Calculated properties

Within DFT (PBE), FeB-type HfSi (Pnma, No. 62) (+0.5% strain applied along the [100] axis) is found to have a mean atomic volume of 17.2 Å³/atom. Experimentally, unstrained HfSi (Pnma) has a volume of 16.97 Å³/atom (diffraction).
Within DFT (PBEsol), Mo3Nb (Cmmm, No. 65) (-2% strain applied along the [010] axis) is found to have a DOS within ~0.2 eV of EF of 0.514 states/eV per atom, an average band velocity magnitude at EF of 7.128 10⁵ m/s, a strain energy Es of 5.979 meV atom⁻¹ and a stress along the uniaxial loading direction (positive for tension) of -6.022 GPa.
Within DFT (LDA), a sheet of PbBr2 is found to have an electron band mass of 0.29 m_e.
NbZrSr2O6 (P4/mmm, No. 123) was studied in DFT (LDA), where its mean atomic volume equals 13.3 Å³/atom.
Within HSE06@PBE, InPb2SbO6 (P4/mmm, No. 123) is found to have a calculated band gap Eg of 1.95 eV.
La2Se2HI (Pmm2, No. 25) (+2% biaxial strain in (100), no Poisson relaxation) was studied in DFT (PBEsol), where its strain energy Es equals 5.001 meV atom⁻¹ and its average of the two in-plane principal stresses (tension taken as positive) equals 1.451 GPa.
Within PBE0, GeSb2S4 (R3m, No. 160) (biaxially strained by +1.5% in the (0001) plane) (remark: doubtful: the step to a band edge, which was taken from another method's bands, may not hold here) is found to have a calculated minimum direct band gap of 0.701 eV.
Within MACE-MPA-0 (machine-learned potential), Ta2S5 (I4/mmm, No. 139) is found to have a mean atomic volume of 34.6 Å³/atom.
Within DFT (PBE), TeO2 (P2_12_12_1, No. 19) (remark: doubtful: it relaxed to a cell whose proportions differ from the given one's by over 8%) is found to have a calculated band gap Eg of 2.44 eV. In the lab, TeO2 (amorphous) shows an optical gap of 3.37 eV.
FeCo2Pd (P4/mmm) was studied in PET-OMat-S (machine-learned potential), where its G_Hill equals 76.87 GPa, its Young's modulus (Voigt–Reuss–Hill average) equals 200.3 GPa, its elastic stiffness constant C11 equals 234.1 GPa, its elastic stiffness constant C12 equals 157.2 GPa, its elastic stiffness constant C13 equals 134.3 GPa and its elastic stiffness constant C33 equals 211.7 GPa.
Within SevenNet-l3i5 (machine-learned potential), ordered Sr0.5Ca0.5ZrO3 (P4/mmm, No. 123) (remark: without LO-TO splitting) is found to have a highest-frequency Γ mode without LO–TO splitting of 772 cm⁻¹.
Ag2Ca2CTe (P-6m2, No. 187) was studied in DFT (PBEsol) (remark: doubtful), where its DOS within ~0.2 eV of EF equals 0.045 states/eV per atom.
Within LAK, LaYAl2O6 (R32) (-1.5% biaxial strain in the (0001) plane) is found to have a mean atomic volume of 10.5 Å³/atom.
Within DFT (LDA), CuNaSe (P4/nmm, No. 129) (remark: without LO-TO splitting) is found to have a highest-frequency Γ mode without LO–TO splitting of 198 cm⁻¹.
α-GeTe (R3m, No. 160) was studied in DFT (PBEsol), where its mean atomic volume equals 26.1 Å³/atom. Measurements on GeTe (Fm-3m) find a volume of 26.81 Å³/atom (diffraction).
Within DFT (PBEsol), Ti2PbBaO6 (Amm2, No. 38) (P = 9 GPa) is found to have a longest Pb–neighbour distance in the first coordination sphere of 2.817 Å and a ΔV/V of -5.805 %.